DFT results

| Compound | Space group | System | Functional | Remark | Result | expt. |
|---|---|---|---|---|---|---|
| trigonal MnVCS | P3m1 | - | PET-OMat-S (machine-learned potential) | - | polycrystalline shear modulus in the Voigt-Reuss-Hill approximation 84.71 GPa; E_Hill 218.9 GPa; elastic stiffness coefficient c11 313.8 GPa; elastic stiffness coefficient c12 84.79 GPa; elastic stiffness coefficient c13 110.1 GPa; elastic stiffness coefficient c33 349.3 GPa | - |
| Ta3CrTe4Se4 | - | sheet | HSE06 | not the ground state | maximum local spin moment 2.807 μB | - |
| antimony triiodide (SbI3) | - | freestanding sheet | PET-OMat-S (machine-learned potential) | - | highest Γ-point phonon frequency of the simulation cell 167.5 cm⁻¹ | - |
| monoclinic Os-Ru-Al compound OsRuAl4(1 1 0) surface | C2/m | 8.8 Å film | PBEsol | - | mean nearest-neighbour distance 2.540 Å; film thickness (nucleus to nucleus) 7.807 Å; shortest nearest-neighbor distance 2.505 Å | - |
| 3R-molybdenum disulphide | - | freestanding sheet, 4 layers | r²SCAN+D3(BJ) | - | mean nearest-neighbour distance 2.401 Å; vertical height h between the lowest and highest atoms 21.61 Å; mean interlayer d-spacing 6.168 Å | - |
| tetragonal MnPtSb (manganese platinum antimonide) | P42/mmc | - | r²SCAN+rVV10 | doubtful: it includes the strain energy of another functional's geometry | enthalpy of formation -0.44 eV per atom | - |
| orthorhombic LaSO(1 1 0) surface | Cmce | 8.0 Å film | r²SCAN+D3(BJ) | - | ionization potential (IP) 3.92 eV | - |
| β-TaNO(0 1 0) surface | - | 10.1 Å film | HSE06@PBE | - | calculated bandgap 1.69 eV | bulk TaNO (P21/c): band gap 2.5 eV |
| TaNbCo4 | F-43m | - | PBE | - | electronic density of states near the Fermi level (within about 0.4 eV) 1.456 states/eV per atom | - |
| cubic lithium hydride (LiH) | Fm-3m | - | PBE | - | a-axis length 3.999 Å; calculated density 0.826 g/cm³; mean nearest-neighbour distance 1.999 Å; average bond length from Li to its 6 closest atoms 1.999 Å | a = 4.086 Å (NaCl type), density 0.8 g/cm³ (rock-salt) |
| α-MnTe | P63/mmc | neutral N interstitial, 36-atom cell | PBE | - | electronic density of states near the Fermi level (within about 0.4 eV) 0.335 states/eV per atom; spin polarization near E_F 12.14 %; total magnetization of the cell 0.257 μB; maximum local spin moment 4.051 μB | - |
| In2GaAs3 | Cm | - | HSE06 | - | calculated bandgap 0.61 eV | - |
| cubic SnPb3Se4 (tin lead selenide) | Pm-3m | neutral Sn vacancy defect (Vac_Sn), 32-atom cell, from the pure elements | AM05 | doubtful: it includes the strain energy of another functional's geometry | ΔE_f 1.34 eV | - |
| fcc indium(0 0 1) surface | - | 12.0 Å film | PBE | - | E_vac − E_F 3.88 eV | In (phase not stated): work function 4.12 eV (polycrystal or average over low-index faces) |
| orthorhombic ZrTiSi4 (zirconium titanium silicide) | F222 | (1 1 0) facet, 4.3 Å film | PBE | doubtful: the cells may differ in a second way, such as a distortion that only some of them made, so their differences needn't come from the stated change | E_vac − E_F 3.66 eV | - |
| hexagonal manganese diboride (MnB2) | P6/mmm | neutral O interstitial (O_i), 24-atom cell, Mn-rich | WC | doubtful: it includes the strain energy of another functional's geometry | ΔE_f 3.40 eV | - |
| tetragonal silver(I) oxide (Ag2O) | P42/nnm | As-for-O substitution (As_O), under -1.6% of biaxial strain in the (001) plane, 1 in 8 | PBE | - | a-axis length 4.739 Å; cell length c 5.239 Å; average nearest-neighbor distance at the 4-coordinate dopant site 2.424 Å; volume change per atom 5.962 % | - |
| chalcopyrite copper indium diselenide(1 1 0) surface | - | 6.1 Å film | HSE06 | - | ionization potential (IP) 5.78 eV | CuInSe2 (I-42d): ionisation energy 5.65 eV (single crystal, (011) face, photoelectron spectroscopy) |
| orthorhombic calcium orthostannate (Ca2SnO4) | Pbam | - | PBE | - | B_0 117 GPa | bulk modulus 125 GPa (orthorhombic Pb2PtO4-type, 300 K, high-pressure synchrotron powder XRD) |
| orthorhombic Co3NiSi8 (cobalt nickel silicide) | Pmmm | - | PBE | - | a-axis length 3.785 Å; b-axis length 5.380 Å; cell length c 7.601 Å | - |
| 1T-TaS2 | P-3m1 | - | LDA (VWN) | - | electronic density of states near the Fermi level (within about 0.2 eV) 0.472 states/eV per atom; Fermi-surface average of v_F 5.544 10⁵ m/s | - |
| hexagonal lanthanum copper oxysulfide (LaCuOS) | P-6m2 | (11-20) facet, 8.0 Å film | SCAN | doubtful: it includes the strain energy of another functional's geometry | specific surface energy 0.23 J m⁻² | - |
| cubic Cd4Te3S | P-43m | - | MACE-MPA-0+D3(BJ) (machine-learned potential) | - | V/N 32.2 A^3/atom | - |
| orthorhombic Ir-Co compound IrCo2 | Immm | under +4.5% of biaxial strain in the (010) plane | PBE | - | electronic density of states near the Fermi level (within about 0.4 eV) 1.555 states/eV per atom; maximum local spin moment 1.465 μB | - |
| MnP-type zirconium monotelluride(0 0 1) surface | Pnma | 3.5 Å film | LDA | doubtful: it includes the strain energy of another functional's geometry | specific surface energy 1.39 J m⁻² | - |
| Na5Cl4Br | R-3m | neutral Cl vacancy (site 1 of 2), 30-atom cell | r²SCAN | - | calculated largest energy gap near the Fermi level 3.231 eV; calculated highest occupied to lowest unoccupied eigenvalue gap 0.439 eV | - |
| Fe | Fm-3m | (001) surface, 3.4 Å film | PBE | doubtful | E_vac − E_F 4.43 eV | Fe (Im-3m): work function 4.4 eV ((001) face, approximate value) |
| B27-titanium monoboride | - | W-for-Ti substitution (W_Ti), 1 in 16 | r²SCAN+rVV10 | - | electronic density of states near the Fermi level (within about 0.4 eV) 0.448 states/eV per atom | - |
| orthorhombic Ga3AlN2As2 | Cmm2 | neutral Al vacancy defect (Vac_Al), 32-atom cell, from the pure elements | PET-MAD-S 1.6 (machine-learned potential) | - | ΔE_f 2.71 eV | - |
| monoclinic HfSiN2O | Cc | - | MACE-MPA-0 (machine-learned potential) | - | polycrystalline shear modulus in the Voigt-Reuss-Hill approximation 52.16 GPa; E_Hill 137.0 GPa; highest Γ-point phonon frequency of the simulation cell 921.5 cm⁻¹; Poisson's ratio from the Hill-averaged bulk and shear moduli 0.313; polycrystalline longitudinal sound velocity 5.922 km s⁻¹; polycrystalline transverse sound velocity 3.088 km s⁻¹ | - |
| monoclinic HfZrTi2O8 (hafnium zirconium titanium oxide) | P2 | - | PBEsol | - | V/N 12.7 A^3/atom | - |
| HfRe2S3Se3 | - | sheet | HSE06 | doubtful | electron affinity (EA) 4.75 eV | - |